First-principles data

In2Ru8Sc5Ti (P2/m) was studied in DFT-PBEsol, where its θD^el equals 386.6 K.
Within r2SCAN+D3(BJ), AsBi2Se2 (C2/m) (under an applied pressure of 8 GPa) is found to have a volume of 24 Å³/atom.
Within DFT-r2SCAN, SiSn (I-4) is found to have a compression modulus of 64 GPa.
Cd5PbS6 (P3m1) was studied in DFT-HSE06, where its calculated direct gap Eg,dir equals 2.251 eV.
CCuN (P6mm) was studied in r2SCAN+D3(BJ) (remark: doubtful: it relaxed to a cell whose proportions differ from the given one's by over 8%), where its hole effective mass (harmonic mean over directions) equals 2.053 m_0 and its median of the optical transition energies equals 4.135 eV.
O6OsRhSr2 (R-3) was studied in DFT-HSE06 (remark: doubtful: it includes the strain energy of another functional's geometry), where its formation energy from the elements equals -1.8 eV atom⁻¹.
AsKMn (P4/nmm) (with the lattice vectors of BaMnAs) was studied in DFT (LDA), where its magnetic moment equals 0.6 μ_B/atom.
Ni2TiO4 (Fd-3m) was studied in MACE-MPA-0 (machine-learned potential), where its volume equals 11 Å³/atom.
K2SrCdSb2 (P-4m2) was studied in DFT-PBEsol (remark: without LO-TO splitting), where its maximum zone-center phonon frequency (no LO-TO splitting) equals 167 cm-1.
Rb2Ga2As2O (C2/m) was studied in DFT-HSE06, where its volume equals 25 Å³/atom.
Within SCAN, γ′-Co4N (+2% strain along [001], no Poisson relaxation) is found to have an average DOS within approximately ±0.2 eV of the Fermi level of 0.973 states/eV per atom, a near-EF spin polarization of -78.29 % and a largest atomic spin magnetic moment of 2.056 μB. Experiment gives Co4N (Pm-3m) an ordered moment of 1.48 μB (film, for Co, 300 K, XMCD).
Br2IIn (P63/mmc) was studied in SevenNet-l3i5 (machine-learned potential) (remark: doubtful: it relaxed to a cell whose proportions differ from the given one's by over 8%; without LO-TO splitting), where its maximum zone-center phonon frequency (no LO-TO splitting) equals 160 cm-1.